Calculations on Li5TiNAs2 in P4/mmm with MACE-MPA-0 (machine-learned potential) yield a Voigt–Reuss–Hill shear modulus of 36.70 GPa, an aggregate Young's modulus Y (VRH) of 87.77 GPa, a second-order elastic constant C<sub>11</sub> of 69.25 GPa, a second-order elastic constant C<sub>12</sub> of 21.94 GPa, a second-order elastic constant C<sub>13</sub> of 31.13 GPa and a second-order elastic constant C<sub>33</sub> of 160.9 GPa.
With PET-OMAD-S (machine-learned potential), we obtain for Ge3Sn in P-4m2 a Voigt–Reuss–Hill shear modulus of 28.57 GPa, an aggregate Young's modulus Y (VRH) of 73.05 GPa, a second-order elastic constant C<sub>11</sub> of 97.78 GPa, a second-order elastic constant C<sub>12</sub> of 25.17 GPa, a second-order elastic constant C<sub>13</sub> of 41.73 GPa and a second-order elastic constant C<sub>33</sub> of 81.62 GPa.
With PBE, we obtain for ordered In<sub>0.75</sub>Ga<sub>0.25</sub>As in P-43m, no. 215 (remark: doubtful) a Voigt–Reuss–Hill shear modulus of 20.86 GPa, an aggregate Young's modulus Y (VRH) of 55.07 GPa, a second-order elastic constant C<sub>11</sub> of 71.14 GPa, a second-order elastic constant C<sub>12</sub> of 41.05 GPa, a second-order elastic constant C<sub>44</sub> of 25.96 GPa and a Poisson's ratio (Hill) of 0.320.
Calculations on ordered Hf<sub>0.8</sub>Zr<sub>0.2</sub>O<sub>2</sub> in C2/m, no. 12 with SevenNet-l3i5 (machine-learned potential) yield a Voigt–Reuss–Hill shear modulus of 106.5 GPa, an aggregate Young's modulus Y (VRH) of 279.6 GPa, a Poisson's ratio (Hill) of 0.312, a polycrystalline P-wave velocity of 6.333 km/s, a polycrystalline shear wave velocity of 3.312 km/s and a Debye temperature (elastic) of 496.0 K.
Calculations on CoMnVS<sub>4</sub> in Imma, no. 74 with MACE-MPA-0 (machine-learned potential) yield a Voigt–Reuss–Hill shear modulus of 18.46 GPa and an aggregate Young's modulus Y (VRH) of 50.99 GPa.
With PBEsol+U, we obtain for KLaZr<sub>2</sub>O<sub>6</sub> in P4/mmm, no. 123 a Voigt–Reuss–Hill shear modulus of 86.34 GPa, an aggregate Young's modulus Y (VRH) of 220.9 GPa, a second-order elastic constant C<sub>11</sub> of 309.9 GPa, a second-order elastic constant C<sub>12</sub> of 69.57 GPa and a second-order elastic constant C<sub>13</sub> of 100.6 GPa.
Calculations on ZrNb4C2N3 in R-3m with PET-MAD-S 1.6 (machine-learned potential) yield a Voigt–Reuss–Hill shear modulus of 122.8 GPa, an aggregate Young's modulus Y (VRH) of 317.0 GPa, a second-order elastic constant C<sub>11</sub> of 408.9 GPa, a second-order elastic constant C<sub>12</sub> of 156.9 GPa, a second-order elastic constant C<sub>13</sub> of 187.9 GPa and a second-order elastic constant C<sub>33</sub> of 386.3 GPa.
With SevenNet-0 (machine-learned potential), we obtain for Nb2AsP in Imm2 a Voigt–Reuss–Hill shear modulus of 57.35 GPa and an aggregate Young's modulus Y (VRH) of 153.4 GPa.
With PBEsol, we obtain for CuAu-type copper indium sulfide (remark: doubtful) a Voigt–Reuss–Hill shear modulus of 25.84 GPa, an aggregate Young's modulus Y (VRH) of 69.56 GPa, a second-order elastic constant C<sub>11</sub> of 122.5 GPa, a second-order elastic constant C<sub>12</sub> of 40.79 GPa, a second-order elastic constant C<sub>13</sub> of 64.08 GPa and a second-order elastic constant C<sub>33</sub> of 95.05 GPa.
Calculations on Ga<sub>5</sub>Al<sub>2</sub>SbAs<sub>6</sub> in R3m, no. 160 with GFN1-xTB (tight binding) yield a Voigt–Reuss–Hill shear modulus of 20.74 GPa, an aggregate Young's modulus Y (VRH) of 55.71 GPa, a second-order elastic constant C<sub>11</sub> of 86.27 GPa, a second-order elastic constant C<sub>12</sub> of 54.74 GPa, a second-order elastic constant C<sub>13</sub> of 34.82 GPa and a second-order elastic constant C<sub>33</sub> of 110.0 GPa.
Calculations on SnSi<sub>5</sub> in P3m1, no. 156 (on the lattice of GeSi5) with GFN1-xTB (tight binding) yield a Voigt–Reuss–Hill shear modulus of 32.79 GPa, an aggregate Young's modulus Y (VRH) of 88.72 GPa, a second-order elastic constant C<sub>11</sub> of 148.8 GPa, a second-order elastic constant C<sub>12</sub> of 78.40 GPa, a second-order elastic constant C<sub>13</sub> of 68.42 GPa and a second-order elastic constant C<sub>33</sub> of 177.7 GPa.
With MACE-MPA-0 (machine-learned potential), we obtain for RbMgHBr<sub>2</sub> in Pmmm, no. 47 a Voigt–Reuss–Hill shear modulus of 17.94 GPa, an aggregate Young's modulus Y (VRH) of 43.39 GPa, a Poisson's ratio (Hill) of 0.209, a polycrystalline P-wave velocity of 3.696 km/s, a polycrystalline shear wave velocity of 2.241 km/s and a Debye temperature (elastic) of 251.6 K.
With SevenNet-0 (machine-learned potential), we obtain for W3MoO12 in P4/mmm a Voigt–Reuss–Hill shear modulus of 112.2 GPa, an aggregate Young's modulus Y (VRH) of 287.1 GPa, a second-order elastic constant C<sub>11</sub> of 564.3 GPa, a second-order elastic constant C<sub>12</sub> of 40.35 GPa, a second-order elastic constant C<sub>13</sub> of 42.74 GPa and a second-order elastic constant C<sub>33</sub> of 570.6 GPa.
Calculations on Si<sub>6</sub>CSn<sub>5</sub> in Cm, no. 8 with PET-OMat-S (machine-learned potential) yield a Voigt–Reuss–Hill shear modulus of 8.40 GPa and an aggregate Young's modulus Y (VRH) of 23.46 GPa.
With SevenNet-0 (machine-learned potential), we obtain for PdZnPb<sub>2</sub>O<sub>6</sub> in R3, no. 146 a Voigt–Reuss–Hill shear modulus of 37.17 GPa, an aggregate Young's modulus Y (VRH) of 99.67 GPa, a second-order elastic constant C<sub>11</sub> of 195.7 GPa, a second-order elastic constant C<sub>12</sub> of 114.6 GPa, a second-order elastic constant C<sub>13</sub> of 75.42 GPa and a second-order elastic constant C<sub>33</sub> of 101.3 GPa.
With PET-MAD-S 1.6 (machine-learned potential), we obtain for K<sub>2</sub>Sn<sub>2</sub>CS in P3m1, no. 156 a Voigt–Reuss–Hill shear modulus of 18.35 GPa, an aggregate Young's modulus Y (VRH) of 46.46 GPa, a second-order elastic constant C<sub>11</sub> of 80.30 GPa, a second-order elastic constant C<sub>12</sub> of 17.20 GPa, a second-order elastic constant C<sub>13</sub> of 11.06 GPa and a second-order elastic constant C<sub>33</sub> of 62.05 GPa.
With SevenNet-l3i5 (machine-learned potential), we obtain for TiFeCu2Se4 in I-42m, tetragonal a Voigt–Reuss–Hill shear modulus of 10.97 GPa, an aggregate Young's modulus Y (VRH) of 30.64 GPa, a largest normal-mode wavenumber at the simulation cell's Brillouin-zone center of 289.0 cm⁻¹, a Poisson's ratio (Hill) of 0.396, a polycrystalline P-wave velocity of 3.544 km/s and a polycrystalline shear wave velocity of 1.470 km/s.
Calculations on TiAl<sub>5</sub> in P-3m1, no. 164 with EAM (force field) yield a Voigt–Reuss–Hill shear modulus of 22.46 GPa, an aggregate Young's modulus Y (VRH) of 61.34 GPa, a second-order elastic constant C<sub>11</sub> of 118.7 GPa, a second-order elastic constant C<sub>12</sub> of 65.68 GPa, a second-order elastic constant C<sub>13</sub> of 47.13 GPa and a second-order elastic constant C<sub>33</sub> of 128.0 GPa.
Calculations on zinc-blende gallium phosphide with r²SCAN+D4 yield a Voigt–Reuss–Hill shear modulus of 58.75 GPa, an aggregate Young's modulus Y (VRH) of 145.6 GPa, a second-order elastic constant C<sub>11</sub> of 144.6 GPa, a second-order elastic constant C<sub>12</sub> of 67.01 GPa and a second-order elastic constant C<sub>44</sub> of 77.62 GPa. Experiment gives GaP (F-43m) a shear modulus of 56.5 GPa, a Young's modulus of 140 GPa, a C11 of 142 GPa (293 K), a C12 of 62.03 GPa and a C44 of 70.5 GPa (cubic, single crystal).
Calculations on tin nitride in P6<sub>3</sub>, no. 173 with PET-OMAD-S (machine-learned potential) yield a Voigt–Reuss–Hill shear modulus of 35.33 GPa, an aggregate Young's modulus Y (VRH) of 95.71 GPa, a ΔE relative to P31c of -2.59 meV atom⁻¹, a Poisson's ratio (Hill) of 0.355, a hardness (Vickers, empirical estimate) of 5.334 GPa and a polycrystalline P-wave velocity of 5.155 km/s. In the lab, Sn3N4 (Fd-3m) shows a nanoindentation hardness of 13 GPa (polycrystal, load 0.003 N, nanoindentation). In the lab, Sn3N4 (γ, spinel, Fd-3m) shows a shear modulus of 64 GPa (nanoindentation).
With MACE-MPA-0 (machine-learned potential), we obtain for Ta4Cr2N3 in C2/m a Voigt–Reuss–Hill shear modulus of 80.32 GPa, an aggregate Young's modulus Y (VRH) of 212.2 GPa, a Poisson's ratio (Hill) of 0.321, a polycrystalline P-wave velocity of 4.805 km/s, a polycrystalline shear wave velocity of 2.467 km/s and a Debye temperature (elastic) of 357.7 K.
With GFN1-xTB (tight binding), we obtain for NiCu<sub>7</sub> in Cmmm, no. 65 a Voigt–Reuss–Hill shear modulus of 18.37 GPa and an aggregate Young's modulus Y (VRH) of 50.93 GPa.
With PET-OMat-S (machine-learned potential), we obtain for CdCo4O5 in Cm a Voigt–Reuss–Hill shear modulus of 28.14 GPa and an aggregate Young's modulus Y (VRH) of 78.18 GPa.
With PBE, we obtain for Zn<sub>3</sub>STe<sub>2</sub> in I-4m2, no. 119 a Voigt–Reuss–Hill shear modulus of 24.65 GPa, an aggregate Young's modulus Y (VRH) of 63.53 GPa, a second-order elastic constant C<sub>11</sub> of 90.17 GPa, a second-order elastic constant C<sub>12</sub> of 22.25 GPa and a second-order elastic constant C<sub>13</sub> of 39.38 GPa.